Computed values

AlGa2N3 in P6_3mc by PET-MAD-S 1.6 (machine-learned potential) → volume 11.1 Å³ per atom
ordered Mg0.5Zn0.5O in P3m1, (0001) plane strained biaxially by +1% by rigid-ion Morse (force field) → volume 11.9 Å³ per atom
SnSi4Ge5 in I-4m2, +1% uniaxial strain along [110] by GFN1-xTB (tight binding) → volume 24.1 Å³ per atom
CrMoN2 in P4/mmm by AM05 → volume 9.3 Å³ per atom
HfSi4WZr2 in Pm by PET-OMAD-S (machine-learned potential) → volume 16.2 Å³ per atom
aluminum nitride (AlN) in F-43m by DFT (PBEsol) → volume 10.5 Å³ per atom [experiment: AlN (P63mc): volume 10.43 Å³/atom (diffraction)]
TiVMoN3 in P3m1, at 3 GPa by DFT (PBE) → volume 9.4 Å³ per atom
alpha-nickel(II) sulfide in P6_3/mmc, P-3m1 starting geometry by DFT (r2SCAN) → volume 13.2 Å³ per atom [experiment: volume 13.60 Å³/atom (diffraction)]
ordered Hf0.6Zr0.4N in Immm, ε_[010] = -4.5%, uniaxial by DFT (PBEsol) → volume 11.2 Å³ per atom
Al4Be5Fe2 in C2/m, (001) plane strained biaxially by -1.2% by SevenNet-l3i5 (machine-learned potential) → volume 11.2 Å³ per atom
Sr2ZnMoO6 in Fm-3m, -2% biaxial strain in the (110) plane by DFT (PBE) → volume 12.6 Å³ per atom [experiment: unstrained Sr2ZnMoO6 (I4/m): volume 12.46 Å³/atom (diffraction)]
wurtzite InSb in P63mc by DFT (r2SCAN) → volume 35.2 Å³ per atom [experiment: InSb (F-43m): volume 34.12 Å³/atom (diffraction)]